DFT results

Crystal  Symmetry  Case  Theory  Remark  net spin moment [μB per atom]  experimental value
CoNiCu3  Imm2  -  HSE  -  0.53  -
MnRh3Ga2  P-3m1  90° magnetic spiral  rev-vdW-DF2  -  0.00  -
TiIn2AlO6  R3  under biaxial strain of +2% in the (0001) plane, other dimensions fixed  r2SCAN-L  -  0.09  -
Fe5GaAl2  I4/mmm  -  GGA-PBEsol  -  0.57  -
Mn3Ni  I4/mmm  at 2 GPa  GGA-PBEsol  doubtful  0.32  -
Y3Ni2MnAl3  P-62m  collinear up-up-down state  GGA-PBEsol  -  0.10  -
NiMoO4  Cmcm  spins up-up-down-down  N12  -  0.00  -
PtNiPb2O6  R3  -  GGA-PBEsol  -  0.12  -
MnSnS3  P2_1/m  AFM stacking of FM (010) layers  HSE  -  0.00  -
Mn3AuN  P-4m2  under biaxial strain of -1.5% in the (110) plane  r²SCAN  -  0.00  -
RbLi2CrO4  I-42m  AFM stacking of FM (101) layers  GGA-PBEsol  -  0.00  -
ilmenite NiTiO3  R-3  12 GPa  rSCAN  -  0.40  NiTiO3 (R-3) at ambient pressure: saturation moment per atom = 0.446 μB (in a saturating field, 1.5 K, pulsed-field magnetisation)
NbVBr6  P-31m  with the lattice vectors of NbVI6  HSE06+D3(BJ)  -  0.25  -
HfCo2Sn  Pm-3m  -  r²SCAN  doubtful  0.50  HfCo2Sn (Fm-3m): saturation moment per atom = 0.5025 μB (polycrystal, SQUID magnetometry)
Sc3VIr4  R-3m  -  GGA-PBEsol  -  0.20  -
Ru2IrCo3Ni2  Pmmm  +0.75% biaxial strain in the (001) plane  OFR2  -  0.79  -
FeNiSe  P-3m1  -  SOGGA  -  0.94  -
MnAlBSnO6  R3  with the lattice vectors of HgAlBSnO6  HSE  -  0.50  -
Mn3Pb  P4mm  -  GGA-PBEsol  -  0.00  -
NbMnPd6  P4/mmm  10 GPa  OFR2  -  0.57  -
Zr3VCN3  P4/mmm  -  r2SCAN+SOC  not the ground state  0.24  -
CoAg4Cu3  P3m1  under biaxial strain of -0.75% in the (10-10) plane  LDA  -  0.21  -
CrAu6In  P4/mmm  AFM stacking of FM (100) layers  GGA-PBEsol  -  0.00  -
ScNiO3  R-3c  -  TM  -  0.20  -
Ag4Co  Ibam  -  r2SCAN+SOC  doubtful: the run may have ended in a false, metastable or unconverged electronic or spin state  0.35  -
Tl2MnSiS4  I-42m  on the lattice of Tl2MnSiSe4  HSE  -  0.00  -
PuRhGa  P-62m  -  r²SCAN  not the ground state  1.72  -
CrNi3  R-3m  -  GGA-PBEsol  -  0.51  -
Ba6Re2N6O  R-3  under biaxial strain of -1.6% in the (0001) plane  HSE  -  0.00  -
SmRuGe  P4/nmm  with the lattice vectors of SmFeGe  HSE  -  1.98  -
Ru3Co2Rh3  Pmm2  2.5 GPa  GGA-PBEsol  -  0.25  -
FeGe2F6  P-1  under biaxial strain of -3% in the (001) plane  HSE  -  0.44  -